DFT results

HSE06 run on CoCu₈ [I4/mmm, #139] finished: volume = 12.1 Å³ per atom
PET-OMat-S+D3(BJ) (machine-learned potential) run on wurtzite AlN [P63mc] finished: volume = 10.4 Å³ per atom; vs observed: volume = 10.43 Å³/atom (diffraction)
mBEEF run on Al2PAs [Pmc21] finished: volume = 21.6 Å³ per atom
SevenNet-l3i5 (machine-learned potential) run on Cu₃O [P3̄1m, #162], at 3 GPa (remark: doubtful: it relaxed to a cell whose proportions differ from the given one's by over 8%) finished: lowest q = 0 optical phonon frequency ν_opt (minus sign if imaginary) = 104.3 cm-1
r²SCAN run on ordered Ga₀.₂₅Al₀.₇₅P₀.₇₅As₀.₂₅ [Pm, #6] finished: formation energy = -0.66 eV per atom
r²SCAN run on magnesium hexafluorozirconate [Fm3̄m, #225] finished: static dielectric constant ε0 = 5.4
GGA-PBEsol run on Ag3SiF7 [Cm] finished: K0 = 38 GPa
LDA run on B20 RuGe [P2₁3, #198], -3% uniaxial strain along [001] finished: elastic strain energy = 6.820 meV per atom, uniaxial normal stress (compression negative) = -5.197 GPa
rVV10 run on PtMnS₄ [P2/m, #10] (remark: not the ground state) finished: lowest q = 0 optical phonon frequency ν_opt (minus sign if imaginary) = 109.6 cm-1
PET-OMAD-S (machine-learned potential) run on Pd2Ni4ZnCd5 [I4/mmm], at 4.5 GPa finished: volume = 14.2 Å³ per atom
HSE06 run on TaNiGe₂ [P4/mmm, #123] finished: formation energy = 0.04 eV per atom
GGA-PBEsol run on CuGaSnSe4 [I-4], on the lattice of CuAlSnSe4 (remark: without LO-TO splitting) finished: highest optical phonon frequency at Γ = 241 cm-1